Crystal & Symmetry & System & Method & Remark & Result & experiment \\
\hline
orthorhombic Pt2GaBi & Pmmn & -3% biaxial strain in (001), no Poisson relaxation & PBE & - & electronic DOS in a window of about ±0.2 eV centered on the Fermi energy 0.361 states/eV per atom & - \\
cubic Pd2AgAu & Fm-3m & - & PBE & - & compression modulus 138 GPa & - \\
TaBiAs2O10 & Pm & - & MACE-MPA-0 (machine-learned potential) & without LO-TO splitting & highest optical phonon frequency at Γ 823 1/cm & - \\
Hf2ZrNbN4 & Cmmm & -4.5% uniaxial strain along [001] & PBE & - & theoretical E_g 0.00 eV & - \\
In2GaAlS6 & P-6m2 & at 2 GPa & PBEsol & - & change in cell volume -2.261 % & - \\
monoclinic Ni5Ge3 & C2/c & uniaxial strain ε = +1% along [001] & PBEsol & - & electronic DOS in a window of about ±0.4 eV centered on the Fermi energy 0.528 states/eV per atom; total energy per atom referenced to zero strain 0.624 meV atom⁻¹; stress along the uniaxial loading direction (positive for tension) 1.699 GPa & - \\
Ni3Sn4 & C2/m & +1.6% biaxial strain in the (010) plane, other dimensions held & PBE & - & electronic DOS in a window of about ±0.2 eV centered on the Fermi energy 0.482 states/eV per atom; total energy per atom referenced to zero strain 6.133 meV atom⁻¹; mean in-plane normal stress in the tension-positive convention 3.058 GPa & - \\
C15 CaAl2 & Fd-3m & - & TPSS & - & average volume per atom 21.2 A^3/atom & volume 21.49 Å³/atom (diffraction) \\